| Crystal | Space group | System | observed | Method | Result |
|---|---|---|---|---|---|
| rock salt samarium monosulfide | Fm-3m | 4f electrons in the valence | volume = 23.15 Å³/atom (diffraction) | RPBE | mean atomic volume 25.7 Å^3/atom |
| Li2O6TeW | P2_1/c | - | volume = 12.21 Å³/atom (293 K, diffraction) | r²SCAN0 | mean atomic volume 12.0 Å^3/atom |
| BaHo2CuO5 | Pnma | - | - | r²SCAN0 | formation energy -3.10 eV per atom |
| thallium tetrathiophosphate | Pnma | - | band gap = 2.2 eV (from P K emission and absorption edges, error 0.3 eV, X-ray emission and absorption) | OFR2 | computed lowest direct bandgap 2.05 eV |
| ZnIn2Te4 | I-4 | - | a = 6.122, c = 12.24 Å (defect chalcopyrite, 298 K) | rVV10 | a 6.251 Å; lattice parameter c 12.534 Å |
| rock salt sodium chloride | - | - | static permittivity = 5.9 (halite, 100 Hz to 10 MHz) | HSE06 | low-frequency dielectric constant 6.2 |
| barite (barium sulfate) | - | - | a = 8.872, b = 5.452, c = 7.149 Å (powder XRD at ambient conditions, on the paper's own axes) | B3LYP | a 8.981 Å; lattice parameter b 5.597 Å; lattice parameter c 7.266 Å |
| hexagonal yttrium disilicide | - | - | - | r²SCAN+rVV10 | formation energy -0.58 eV per atom |
| Al2Fe3Si4 | Cmcm | - | - | HSE06+D3 | formation energy -0.16 eV per atom |
| α-FeP4 | P21/c | - | - | RPBE | formation energy -0.33 eV per atom |
| Zn2Mo3O8 | P63mc | - | band gap = 1.9 eV | revPBE | computed band gap 1.69 eV |
| Na2O11Ta4 | R-3c | - | a = 6.209, c = 36.619 Å (diffraction) | HSE06+D3 | a 6.157 Å; lattice parameter c 36.406 Å |
| chalcopyrite copper gallium telluride | - | - | formation enthalpy = -168.2 kJ/mol | HSEsol | formation energy -0.40 eV per atom |
| LBO (lithium triborate) | - | - | a = 8.501, b = 7.404, c = 5.211 Å (198 K, diffraction, on the paper's own axes) | r²SCAN | a 8.381 Å; lattice parameter b 7.341 Å; lattice parameter c 5.184 Å |
| thiospinel manganese thiochromite | - | - | - | PBE0 | computed lowest direct bandgap 3.23 eV |
| NaO4V2 | C2/c | - | - | B3LYP | m_spin(V) 1.15 Bohr magnetons |